Q: What does rVV10 give for NbIr in #123?
A: The shear modulus of a randomly oriented polycrystal is 103 GPa, the E_iso is 271 GPa, the isotropic Poisson ratio ν is 0.319, the elastic stiffness coefficient c11 is 416 GPa, the elastic stiffness coefficient c12 is 131 GPa and the elastic stiffness coefficient c13 is 183 GPa.
Experiment gives it a Young's modulus of 268 GPa (L1_0).

Q: What does RPBE give for dicalcium cuprate in #71?
A: The shear modulus of a randomly oriented polycrystal is 54.0 GPa, the E_iso is 137 GPa, the isotropic Poisson ratio ν is 0.270, the elastic stiffness coefficient c11 is 160 GPa, the elastic stiffness coefficient c12 is 23.0 GPa and the elastic stiffness coefficient c13 is 40.6 GPa.

Task: estimate the r²SCAN+D3 result for orthorhombic calcium stannate.
Answer: shear modulus of a randomly oriented polycrystal 90.4 GPa, E_iso 230 GPa, isotropic Poisson ratio ν 0.274, elastic stiffness coefficient c11 310 GPa, elastic stiffness coefficient c12 105 GPa and elastic stiffness coefficient c13 125 GPa
Experiment gives it a shear modulus of 89.3 GPa (powder, ultrasonic interferometry).

Task: estimate the RPBE result for chalcopyrite copper gallium telluride.
Answer: shear modulus of a randomly oriented polycrystal 23.3 GPa, E_iso 58.9 GPa, isotropic Poisson ratio ν 0.263, elastic stiffness coefficient c11 62.0 GPa, elastic stiffness coefficient c12 31.2 GPa and elastic stiffness coefficient c13 31.0 GPa
In experiments on it, the Young's modulus is 60.4 GPa (chalcopyrite, ultrasound).